NNaSeSr<sub>2</sub> (P4/mmm) / LDA / ΔH<sub>f</sub> -1.29 eV atom⁻¹
CaSeTe<sub>4</sub>Zn<sub>4</sub> (Imm2) / PBEsol / ΔH<sub>f</sub> -0.59 eV atom⁻¹
strontium orthostannate (Sr<sub>2</sub>SnO<sub>4</sub>) (Cmce) / MACE-MPA-0 (machine-learned potential) / mean atomic volume 15.3 A^3/atom
AgMgNaSiTe<sub>4</sub> (I-4) / HSE06 / ΔH<sub>f</sub> -0.56 eV atom⁻¹
NbO (Pm-3m) / PET-OMat-S (machine-learned potential) / mean atomic volume 12.9 A^3/atom [expt.: volume = 12.44 Å³/atom (diffraction)]
zinc-blende GeSi, +1.5% uniaxial strain along [110] / PET-OMat-S (machine-learned potential) / mean atomic volume 22.1 A^3/atom
C<sub>3</sub>In<sub>2</sub>N<sub>6</sub> (C2/m), +3% uniaxial strain along [100], other dimensions held / B3LYP / theoretical bandgap energy 2.50 eV
F<sub>4</sub>N<sub>2</sub>Nb (P-1) / rVV10 / ΔH<sub>f</sub> -2.10 eV atom⁻¹
O<sub>8</sub>Sr<sub>2</sub>Zr<sub>3</sub> (C2/m) / PBEsol / static relative permittivity 16.5
Ba<sub>2</sub>OSb<sub>2</sub>Zn<sub>2</sub> (P6<sub>3</sub>/mmc) / AM05 / m<sub>e</sub>* 0.23 m_0
CdScAu2Si2 (P-6m2) / PBEsol / ΔH<sub>f</sub> -0.48 eV atom⁻¹
I<sub>6</sub>RhTlZn (P312) / revPBE0 / bulk elastic modulus 13 GPa